Computed values

crystal, symmetry, functional, result, measured
layered RhLiO2, R-3m, DFT-r2SCAN, Voigt–Reuss–Hill shear modulus 57.26 GPa; Young's modulus (Voigt–Reuss–Hill average) 150.5 GPa; elastic stiffness coefficient c11 274.2 GPa; elastic stiffness coefficient c12 121.9 GPa; elastic stiffness coefficient c13 75.12 GPa, -
GeSi2N4, Pm, HSE06@PBE, calculated E_g 5.21 eV, -
PbCdSe2, R3m, revPBE, direction-averaged hole mass m_h (harmonic mean) 0.776 m0, -
Zn3Au, Pm-3m, DFT-PBEsol, atomic volume 14.6 Å³ per atom, Zn3Au (Pm-3n): volume = 15.43 Å³/atom (diffraction)